formula; space group; case; theory; remark; result; expt.
Cu2GeSe3; Cc; -; hybrid DFT (HSE06); doubtful: the result may owe much to the strain of another method's geometry; calculated band gap 0.50 eV; band gap 0.81 eV (300 K, optical absorption edge)
CaFe2Si2; I4/mmm; uniaxial strain ε = +2% along [100]; HSE12; doubtful; volume 17.5 Å³/atom; -
In4NAs3; Amm2; constrained to the In4NP3 lattice; DFT-PBEsol; -; lowest optical phonon at the zone centre (negative if imaginary) 18.47 cm⁻¹; -
ScCoSi; P4/nmm; -; DFT-PBEsol; without LO-TO splitting; highest zone-center phonon frequency 396 cm-1; -
ordered AlAs0.5Sb0.5; P4/nmm; -; DFT (r2SCAN); -; formation energy 0.07 eV/atom; -
ZrPtIn; P63/mmc; -; hybrid DFT (HSE06); -; calculated band gap 0.00 eV; -
AlIn3P3Sb; Pm; -; DFT-PBEsol; without LO-TO splitting; highest zone-center phonon frequency 414 cm-1; -
beta-cristobalite-type germania; I-42d; -; hybrid DFT (HSE06); -; calculated smallest direct gap 6.030 eV; GeO2 (rutile, P42/mnm): band gap 4.6 eV (single crystal, spectroscopic ellipsometry)
chalcopyrite ZGP; I-42d; under biaxial strain of +1.2% in the (001) plane; DFT (LDA); -; calculated smallest direct gap 1.126 eV; unstrained ZnGeP2 (chalcopyrite, I-42d): smallest direct gap 2.37 eV (298 K)
MgPt; P4/mmm; -; HSEsol; doubtful; mean Fermi velocity 12.69 10⁵ m/s; -
RhPt2Zn; I-4m2; -; DFT (r2SCAN); -; phonon-limited resistivity at 300 K 63.1 μΩ cm; -
ordered Sn0.125Si0.875; Pmm2; constrained to the GeSi7 lattice; hybrid DFT (HSE06); -; calculated smallest direct gap 0.850 eV; -
Cr3Si-type Ti3Pt; -; -; PBEsol+DMFT; -; "largest lasting moment of a d shell in the paramagnet 0.209 μB; largest instantaneous moment of a d shell 1.642 μB; mass enhancement of the quasiparticles 1.212"; -
Ag2HgSiSe4; I-42m; shear strain of +2.25% between the [110] and [001] directions; DFT (r2SCAN); -; lowest optical phonon at the zone centre (negative if imaginary) 15.31 cm⁻¹; -
CuBS2; I-42d; -; PET-OMAD-S (machine-learned potential); without LO-TO splitting; highest zone-center phonon frequency 651 cm-1; -
CoNi2Ga3; P4/mmm; -; AM05; -; "elastic constant C33 204.3 GPa; elastic constant C44 107.5 GPa; Poisson's ratio (Hill average) 0.362; longitudinal speed of sound in a polycrystal 5.338 km/s; transverse speed of sound in a polycrystal 2.484 km/s; elastic Debye temperature 367.1 K"; -
1T-hafnium ditelluride; P-3m1; P = 0.5 GPa; DFT (LDA); -; volume 27.2 Å³/atom; -
LiCaRuGa3; R3m; -0.75% biaxial strain in the (0001) plane; hybrid DFT (HSE06); -; "density of states within about 0.2 eV of the Fermi level 0.449 states/eV per atom; energy relative to the unstrained cell 0.854 meV/atom; mean in-plane stress, positive in tension -1.120 GPa"; -
CoPtNi2; P4/mmm; -; hybrid DFT (HSE06); doubtful: it relaxed to a cell whose proportions differ from the given one's by over 8%; net magnetic moment 1.10 μB/atom; -
ordered Hf0.5Ti0.5Ge; R-3m; -; optB88-vdW; -; calculated band gap 0.00 eV; -
TiAgCu4; F-43m; -; PET-MAD-S 1.6 (machine-learned potential); -; bulk modulus 132 GPa; -
Cd2HfO4; C2/m; under biaxial strain of +1.5% in the (001) plane; DD-RSH-CAM; -; calculated smallest direct gap 4.298 eV; -
MgYIr4; F-43m; -; DFT-PBEsol; -; "density of states within about 0.2 eV of the Fermi level 0.918 states/eV per atom; shear modulus (Hill average) 70.66 GPa; Young's modulus (Hill average) 191.1 GPa; elastic constant C11 270.5 GPa; elastic constant C12 188.2 GPa; elastic constant C44 101.5 GPa"; -
SrAg2SnGe; Imm2; -; PET-OMat-S (machine-learned potential); -; formation energy -0.33 eV/atom; -
Ti4RuCu; P4/mmm; constrained to the Ti4RuAg lattice; r2SCAN+SOC; -; density of states within about 0.2 eV of the Fermi level 0.646 states/eV per atom; -
PbCdTe2; Pmc21; -; DFT (LDA); -; formation energy -0.18 eV/atom; -
TaPd; P4/nmm; uniaxial strain ε = -0.8% along [100]; DFT (r2SCAN); -; lowest optical phonon at the zone centre (negative if imaginary) 132.3 cm⁻¹; -
Pt5AuIn2; I4/mmm; -; optB88-vdW; -; formation energy -0.33 eV/atom; -
NbTeSe4; C2/c; -; DFT (LDA); -; density of states within about 0.4 eV of the Fermi level 0.511 states/eV per atom; -
Rb2HOBr; P21/m; uniaxial strain ε = +0.5% along [001]; DFT (r2SCAN); -; static dielectric constant 5.8; -
Ga5PAs4; I-4m2; +1.6% biaxial strain in the (001) plane; PET-MAD-S 1.6 (machine-learned potential); -; "energy relative to the unstrained cell 3.770 meV/atom; mean in-plane stress, positive in tension 1.670 GPa"; -
RbCu2VS4; Ama2; +4.5% shear strain between [100] and [010]; MACE-MPA-0 (machine-learned potential); without LO-TO splitting; highest zone-center phonon frequency 439 cm-1; -